Relaxed structures from a DFT study of interstitial Si in MgAl2O4 (Fd-3m)

They can include metastable forms and reference structures, such as a clean host or a free molecule. Learned potentials proposed many of the starting structures, and made any amorphous part.

A periodic cell (Al24Mg12O48Si, charge +1, net moment 1 μB), relaxed in HSE06 with forces of up to 0.18 eV/Å left:
85
Lattice="-8.0847 -4.0424 4.0424 -4.0424 4.0424 8.0847 -4.0424 8.0847 -4.0424" pbc="T T T"
Al -3.974 6.096 -2.154
Al -6.018 8.093 -2.014
O -5.899 6.178 -1.868
O -10.099 3.927 -0.218
Al -1.999 2.046 -0.079
O -5.896 7.942 -0.097
Al -8.26 4.011 -0.029
Al -6.312 6.067 0.025
O -3.909 1.928 0.096
O -6.457 4.02 0.138
O -8.136 5.96 0.075
Si -4.216 5.126 0.421
Mg -7.108 1.084 0.928
Mg -7.124 9.101 0.927
Mg -11.128 5.073 0.951
O -10.181 1.889 1.702
O -3.877 0.152 1.933
O -2.108 2.084 1.893
O -8.226 4.134 1.918
O -8.186 -0.084 2.042
Al -4.054 2.032 1.959
Al -6.376 4.03 2.011
O -4.079 4.143 1.979
O -6.419 5.921 1.964
Al -8.256 6.067 2.018
O -5.955 2.187 2.083
O -12.218 3.963 2.122
O -10.114 6.24 2.119
O -8.274 8.007 2.054
Mg -5.103 7.04 2.909
Mg -5.117 -0.968 2.955
Mg -9.329 2.935 3.094
O -4.156 2.227 3.827
O -11.395 2.288 3.798
O -5.981 3.974 3.849
O -8.174 -1.886 3.85
O -9.951 -0.097 3.868
Al -8.063 0.037 3.924
O -8.257 6.247 3.905
O -10.056 8.03 3.891
Al -6.084 2.062 3.993
Al -4.086 4.128 3.985
Al -8.115 8.116 3.957
O -6.217 8.176 4.016
O -6.201 0.153 4.11
O -7.977 1.947 4.109
Al -12.005 4.052 4.056
Al -10.094 6.134 4.087
O -8.015 10.023 4.053
O -10.1 4.306 4.201
O -11.962 5.912 4.207
Mg -7.116 5.117 4.973
Mg -11.109 9.139 5.073
Mg -10.187 0.345 5.753
O -3.943 4.179 5.846
O -7.975 8.224 5.842
O -8.101 0.154 5.92
O -6.185 1.946 5.901
O -11.98 4.139 5.943
Al -6.069 8.1 5.946
Al -6.109 0.042 6.031
Al -8.045 2.128 6.039
O -10.224 6.024 6.002
O -14.072 6.19 6.044
Al -10.068 4.112 6.065
Al -12.127 6.068 6.061
O -5.955 6.193 6.106
O -12.301 7.992 6.099
O -9.93 2.204 6.178
O -8.139 3.999 6.178
Mg -5.067 3.092 7.009
Mg -9.101 7.162 7.087
Mg -8.942 -1.113 7.204
Al -14.193 6.032 7.944
O -12.331 6.156 7.892
O -10.22 0.159 7.993
O -8.151 2.192 7.973
O -9.958 3.993 7.981
O -12.025 1.957 8.127
Al -10.089 2.113 8.054
Al -8.049 4.082 8.074
O -6.126 4.202 8.216
O -10.226 1.916 9.912
Al -10.133 0.01 10.019
Al -12.134 2.058 10.026

A periodic cell (Al24Mg12O48Si, net moment 2 μB), relaxed in DD-RSH-CAM with forces of up to 0.24 eV/Å left:
85
Lattice="-8.0847 -4.0424 4.0424 -4.0424 4.0424 8.0847 -4.0424 8.0847 -4.0424" pbc="T T T"
Al -4.016 5.991 -2.04
Al -5.997 8.055 -2.029
O -5.869 6.17 -1.917
Al -2.041 1.917 -0.089
O -4.085 6.164 -0.119
O -5.856 7.965 -0.128
O -9.942 3.902 0.033
Al -7.972 4.038 -0.007
Al -5.971 6.055 -0.006
O -3.866 1.819 0.101
O -6.067 4.162 0.088
O -7.878 5.97 0.081
Mg -11.199 5.141 0.89
Mg -6.976 9.046 1.046
Mg -7.061 1.069 1.161
O -7.856 4.22 1.826
O -3.835 0.087 1.94
O -10.26 1.847 1.858
O -2.03 1.845 1.887
O -6.074 5.968 1.885
Al -3.886 2.029 1.983
O -5.697 2.175 2.048
Al -5.847 4.071 1.98
Al -7.986 6.061 1.996
Al -10.102 8.044 2.008
O -8.229 -0.176 2.148
O -12.066 3.904 2.13
O -3.934 3.946 2.103
O -9.945 6.012 2.123
O -8.198 7.931 2.094
Mg -9.793 3.715 2.318
Mg -5.002 -0.997 3.047
Mg -4.969 7.022 3.078
Si -8.031 2.577 3.499
O -10.106 -0.312 3.847
O -8.25 -1.949 3.867
O -3.987 2.11 3.938
O -5.697 4.003 3.871
O -8.161 6.149 3.901
O -9.966 7.917 3.905
Al -5.803 2.031 4.003
Al -3.89 4.06 4.022
Al -8.061 8.037 4.025
Al -8.173 -0.129 4.069
O -6.216 0.107 4.142
Al -12.084 4.023 4.107
Al -10.072 6.038 4.092
O -6.156 8.147 4.128
O -7.966 9.933 4.111
O -10.241 4.167 4.2
O -11.988 5.939 4.221
O -8.762 1.536 4.531
Mg -10.869 1.075 4.984
Mg -7.085 4.879 4.964
Mg -11.05 9.043 5.089
O -6.216 1.872 5.906
O -7.977 8.141 5.908
O -7.904 -0.049 6.034
O -3.858 4.113 5.988
O -11.989 4.151 6.009
O -10.172 5.932 5.991
Al -6.076 7.995 6.036
Al -12.075 6.039 6.116
O -5.953 6.053 6.093
Al -14.106 8.067 6.112
Al -8.142 1.934 6.221
Al -10.089 4.022 6.159
O -13.989 6.172 6.224
O -12.202 7.96 6.227
O -8.2 3.857 6.254
O -10.062 2.163 6.4
Mg -5.039 2.973 7.035
Mg -9.082 -1.076 7.141
Mg -9.007 7.02 7.104
O -12.191 6.168 7.997
O -8.161 2.092 8.066
O -9.954 3.951 8.11
Al -8.064 4.004 8.141
Al -14.118 5.993 8.085
Al -10.082 2.052 8.209
O -6.12 4.083 8.202
O -10.133 0.104 8.27
O -11.938 1.899 8.264
O -10.19 1.876 10.088
Al -12.143 1.97 10.087

A periodic cell (Al24Mg12O48Si, charge -1, atomic moments summing to 0.4 μB), relaxed in r2SCAN with forces of up to 0.16 eV/Å left:
85
Lattice="-8.0847 -4.0424 4.0424 -4.0424 4.0424 8.0847 -4.0424 8.0847 -4.0424" pbc="T T T"
Al -4.027 6.043 -1.955
O -5.918 6.117 -1.903
Al -6.077 8.046 -1.93
O -9.912 3.918 -0.174
Al -1.998 2.052 0.002
Al -8.007 4.061 0.006
O -7.754 5.896 -0.019
Al -5.969 6.019 -0.011
O -4.114 6.125 -0.043
O -5.947 7.931 -0.037
O -3.872 1.884 0.137
O -6.06 4.122 0.137
Mg -11.717 4.433 0.457
Mg -6.977 9.174 0.993
Mg -7.009 1.031 1.068
O -9.546 6.639 1.214
O -10.205 1.93 1.938
O -2.104 1.903 1.938
O -7.877 4.22 1.903
O -6.09 5.984 1.925
Al -10.095 0.028 2.017
O -3.908 0.083 1.958
Al -5.985 4.085 2.008
Al -7.941 6.159 1.967
O -8.215 -0.082 2.076
Al -3.99 2.027 2.054
O -5.886 2.212 2.095
Si -10.584 5.618 2.078
O -4.075 3.95 2.156
O -8.071 8.173 2.199
O -12.343 3.807 2.253
Mg -9.181 3.235 2.97
Mg -5.046 7.068 3.126
Mg -5.088 -1.062 3.23
O -8.23 -1.868 3.822
O -9.997 -0.088 3.921
O -6.25 0.336 3.942
O -4.129 2.164 3.949
O -5.902 3.992 3.932
O -8.125 6.256 3.913
O -9.937 8.075 3.906
Al -8.083 0.072 3.986
Al -6.11 2.127 3.961
Al -8.045 8.156 4.037
O -8.045 2.045 4.106
Al -3.973 4.04 4.051
Al -12.122 4.01 4.158
Al -10.063 6.098 4.213
O -6.158 8.249 4.176
O -7.932 10.164 4.198
O -12.118 5.889 4.35
O -10.249 4.031 4.365
Mg -7.082 5.064 5.038
Mg -11.037 1.032 5.102
Mg -11.096 9.094 5.082
O -7.942 0.197 5.886
O -6.202 1.97 5.863
O -7.964 8.215 5.942
Al -5.993 0.138 5.989
Al -8.099 2.069 6.023
O -3.893 4.147 6.03
O -10.166 5.958 6.041
O -12 4.136 6.112
O -5.975 6.198 6.141
Al -14.056 8.071 6.059
Al -10.106 4.019 6.173
O -8.163 3.961 6.225
Al -12.118 6.033 6.16
O -14.006 6.171 6.237
O -12.159 7.937 6.183
O -9.963 2.117 6.27
Mg -8.903 -1.087 7.025
Mg -5.106 2.945 6.986
Mg -9.008 7.071 7.111
O -8.122 2.143 7.984
O -12.179 6.187 8.04
Al -10.033 2 8.139
O -9.942 3.926 8.05
Al -8.039 4.029 8.134
Al -14.083 6.09 8.122
O -10.136 0.072 8.211
O -11.965 1.888 8.225
O -6.047 4.149 8.221
O -10.165 1.906 10.013
Al -12.11 2.053 10.082
